{"compound": "scheelite-type BaO4W", "system": "(001) in-plane biaxial strain of -3%, no out-of-plane cell relaxation", "method": "evGW0@r2SCAN", "computed band gap [eV]": 7.49}
{"compound": "CSi3", "space_group": "Pmn21", "method": "DFT-HSE06", "density of states within about 0.2 eV of the Fermi level [states/eV per atom]": 0.065}
{"compound": "B2Ba2CaS6", "space_group": "C2/m", "method": "r2SCAN+rVV10", "computed band gap [eV]": 2.49}
{"compound": "MgPb2SSe2", "space_group": "Cmc2_1", "method": "DFT-PBEsol", "computed band gap [eV]": 0.93}
{"compound": "Co2NiW", "space_group": "P4/mmm", "method": "PBEsol+SOC", "remark": "doubtful: the average over energy may be far from the value at the Fermi level itself, and can even change the other way", "density of states within about 0.2 eV of the Fermi level [states/eV per atom]": 0.542}
{"compound": "InBiO4", "space_group": "P2/c", "method": "rSCAN", "computed band gap [eV]": 0.20}
{"compound": "CaCo2GeSi", "space_group": "I4mm", "method": "DFT-HSE06", "computed band gap [eV]": 0.00}
{"compound": "CoPdSi2", "space_group": "P2_1", "method": "DFT-PBEsol", "computed band gap [eV]": 0.00}
{"compound": "Mg2MoO8Sc2W", "space_group": "C2/m", "method": "DFT-HSE06", "remark": "not the ground state; doubtful: the cells may be in different spin or electronic states, so their differences needn't come from the stated change", "volume [Å³ per atom]": 11.7}
{"compound": "AsLa2S", "space_group": "P4/mmm", "method": "HISS", "bulk modulus [GPa]": 81}
{"compound": "LaYGaZn", "space_group": "F-43m", "method": "DFT-HSE06", "bulk modulus [GPa]": 58}
{"compound": "Cu2RhZn4", "space_group": "I4/mmm", "system": "lattice fixed to that of RhPt2Zn4", "method": "DFT-r2SCAN", "density of states within about 0.2 eV of the Fermi level [states/eV per atom]": 0.296}
{"compound": "CuAgGa4As2Te4", "space_group": "C222", "method": "PET-OMat-S (machine-learned potential)", "bulk modulus [GPa]": 48}
{"compound": "Al4N3Sb", "space_group": "P2_1", "method": "DFT-HSE06", "density [g/cm³]": 3.957, "mean distance to the nearest neighbour [Å]": 1.977, "lattice constant a [Å]": 6.099, "lattice constant b [Å]": 5.489, "lattice constant c [Å]": 7.060, "β of the conventional cell [°]": 105.2}
{"compound": "CdCuMgSe4Zn", "space_group": "I-4", "method": "GAM", "density of states within about 0.2 eV of the Fermi level [states/eV per atom]": 0.818}
{"compound": "AlPd2Zn", "space_group": "P4/mmm", "method": "DFT-PBEsol", "resistivity times mean free path, ρλ (mean over directions) [10⁻¹⁶ Ω m²]": 8.310, "resistivity times mean free path, ρλ (in the basal plane) [10⁻¹⁶ Ω m²]": 8.292, "resistivity times mean free path, ρλ (along c) [10⁻¹⁶ Ω m²]": 8.347, "Poisson's ratio (Hill average)": 0.397}
{"compound": "tetragonal OSn", "system": "uniaxially strained by -2% along [110]", "method": "rVV10", "remark": "without LO-TO splitting", "top optical phonon [cm⁻¹]": 462}
{"compound": "ZrNi2Al", "space_group": "P63/mmc", "method": "DFT (LDA)", "energy of formation [eV per atom]": -0.67}
{"compound": "Sr2AuAs", "space_group": "Fm-3m", "system": "on the lattice of Ba2AuAs", "method": "WC", "lowest optical phonon at the zone centre (negative if imaginary) [cm⁻¹]": 50.67}
{"compound": "InNi2Pt3", "space_group": "P4/mmm", "method": "DFT-HSE06", "remark": "doubtful", "volume [Å³ per atom]": 14.9}
{"compound": "PdSn", "space_group": "P63/mmc", "system": "on the lattice of AuSn", "method": "DFT-PBEsol", "resistivity times mean free path, ρλ (in the basal plane) [10⁻¹⁶ Ω m²]": 7.930, "resistivity times mean free path, ρλ (along c) [10⁻¹⁶ Ω m²]": 17.37}
{"compound": "δ-AuSn", "space_group": "P6_3/mmc", "system": "uniaxially strained by +0.5% along [11-20]", "method": "DFT-r2SCAN", "remark": "doubtful: the k-mesh, or the interpolation on it, may be too coarse; without LO-TO splitting", "top optical phonon [cm⁻¹]": 156}
{"compound": "cubic perovskite BaO3Sn", "method": "DFT-PBEsol", "volume [Å³ per atom]": 14.0, "expt.": "volume 13.87 Å³/atom (diffraction)"}
{"compound": "S2Se2Sn5Te", "space_group": "R3m", "method": "DFT-HSE06", "mean electron mass [electron masses]": 0.17}
{"compound": "Ca2SnO4", "space_group": "Pbam", "method": "DD-r2SCANH", "computed smallest direct gap [eV]": 5.844, "expt.": "band gap 5.05 eV"}
{"compound": "PtAu", "space_group": "P63/mmc", "method": "HISS", "density of states within about 0.2 eV of the Fermi level [states/eV per atom]": 0.351, "mean Fermi velocity [10⁵ m/s]": 9.926}
{"compound": "CaO6Sb2Sn", "space_group": "R3", "method": "DFT-PBEsol", "elastic constant C33 [GPa]": 40.62, "elastic constant C44 [GPa]": 21.07, "Poisson's ratio (Hill average)": 0.216, "longitudinal speed of sound in a polycrystal [km/s]": 3.687, "transverse speed of sound in a polycrystal [km/s]": 2.218, "elastic Debye temperature [K]": 291.8}
{"compound": "CsHIRb3Te", "space_group": "Imm2", "system": "+1.5% [100]/[010] shear strain", "method": "DFT-PBEsol", "lowest optical phonon at the zone centre (negative if imaginary) [cm⁻¹]": 30.48, "mean electronic relative permittivity": 3.574, "long-wavelength refractive index (mean over directions)": 1.891}
{"compound": "Ca2GePd", "space_group": "Amm2", "method": "PET-MAD-S 1.6 (machine-learned potential)", "volume [Å³ per atom]": 25.0}
{"compound": "Ba2SrCl6", "space_group": "P-62m", "method": "DFT-HSE06", "volume [Å³ per atom]": 28.0}
{"compound": "MnNNi2Sn", "space_group": "P4/mmm", "method": "WC", "density of states within about 0.4 eV of the Fermi level [states/eV per atom]": 0.568, "spin polarisation near the Fermi level [%]": 20.05, "largest spin moment on one atom [μB]": 2.679}
{"compound": "Zn3HgSe4", "space_group": "Cm", "method": "PET-OMat-S+D3(BJ) (machine-learned potential)", "transverse speed of sound in a polycrystal [km/s]": 1.897, "elastic Debye temperature [K]": 218.7}